DFT (PBEsol) run on Ni2AgSb in Fm-3m, with the lattice vectors of Ni2CuSb finished: net moment = 0.00 μB/atom
HSE06 hybrid DFT run on MnNiO2 in Cmmm, at a pressure of 4 GPa finished: net moment = 1.25 μB/atom
r2SCAN meta-GGA run on Ti2Nb3N5 in P-6m2 finished: net moment = 0.18 μB/atom
LDA+U run on ZnCrF6 in R-3 (remark: doubtful: it relaxed to a cell whose proportions differ from the given one's by over 8%) finished: net moment = 0.25 μB/atom
DFT (PBEsol) run on L12 CrPt3 in Pm-3m, biaxially strained by -1.5% in the (001) plane finished: net moment = 0.65 μB/atom; vs experiment: unstrained Cr0.25Pt0.75 (Pm-3m): saturation moment per atom 0.63 μB (spontaneous magnetization)
r2SCAN meta-GGA run on CoIrAg in I4mm finished: net moment = 0.92 μB/atom
r2SCAN+rVV10 run on Co4Ti3Fe in Im-3m finished: net moment = 0.94 μB/atom
WC run on SrVZnF6 in P312 finished: net moment = 0.33 μB/atom
HSE06 hybrid DFT run on beta-Co2As2O7 finished: net moment = 0.55 μB/atom
HSE06 hybrid DFT run on MnCoNi10 in C2/m finished: net moment = 1.09 μB/atom
HSE06 hybrid DFT run on BaSrNi2O6 in Fm-3m (remark: doubtful) finished: net moment = 0.00 μB/atom
r2SCAN meta-GGA run on L12 Pt3Ni in Pm-3m, applied [110]–[001] shear of +6.75% finished: net moment = 0.41 μB/atom
DFT (PBEsol) run on RuCuBi2O6 in R3 (remark: not the ground state) finished: net moment = 0.12 μB/atom
DFT-LDA run on Sr2RuAlO6 in Fm-3m (remark: not the ground state) finished: net moment = 0.16 μB/atom
r2SCAN+rVV10 run on HfCo2Cu in P4/mmm finished: net moment = 0.22 μB/atom
LDA+U run on Sr2CuPdCl8 in Fmmm (remark: not the ground state) finished: net moment = 0.08 μB/atom
DFT-LDA run on CoCu5 in P4/mmm, on the lattice of CoPt5 finished: net moment = 0.29 μB/atom
r2SCAN meta-GGA run on CoPd2Ni in P4/mmm (remark: doubtful: it relaxed to a cell whose proportions differ from the given one's by over 8%) finished: net moment = 0.90 μB/atom
r2SCAN+SOC run on Fe7Al2 in P-3m1 finished: net moment = 1.91 μB/atom
HSE06 hybrid DFT run on MoF5 in C2/c finished: net moment = 0.17 μB/atom
DFT (PBEsol) run on YTiInGa in F-43m, with the lattice vectors of YScInGa finished: net moment = 0.29 μB/atom
HISS run on MnCr2Se4 in P-1, -2% biaxial strain in the (001) plane (remark: doubtful) finished: net moment = 0.00 μB/atom
DFT (PBEsol) run on Ca2Fe2OS2F2 in I4/mmm finished: net moment = 0.68 μB/atom
r2SCAN meta-GGA run on Mn3Ga in Fm-3m (remark: not the ground state) finished: net moment = 2.73 μB/atom; vs experiment: Mn3Ga (cubic D0_3, Fm-3m): saturation moment per atom 0.133 μB (film, 300 K, on V-buffered MgO, possible atomic disorder)
LDA+SOC run on VFe2Ni in P4/mmm, at a pressure of 2.5 GPa (remark: doubtful) finished: net moment = 0.60 μB/atom
mBEEF run on TaVMoS6 in P3m1 finished: net moment = 0.11 μB/atom
DFT-LDA run on Fe2Bi2O7 in C2/m finished: net moment = 0.55 μB/atom
DFT (PBEsol) run on Mn3V2O8 in P-1, with the lattice vectors of Zn3V2O8 finished: net moment = 1.15 μB/atom
HSE12 run on MnV2S4 in P-1, with the lattice vectors of MnCr2S4 finished: net moment = 0.00 μB/atom
HISS run on L12 Ni3Co in Pm-3m finished: net moment = 1.04 μB/atom; vs experiment: Ni3Co (alloy, Fm-3m): saturation moment per atom 0.9625 μB (magnetic induction)
r2SCAN meta-GGA run on Ni4LiCu in P2/m finished: net moment = 0.40 μB/atom
rVV10 run on Hf2VS2Se4 in P3m1, with the lattice vectors of Hf2ZrS2Se4 finished: net moment = 0.12 μB/atom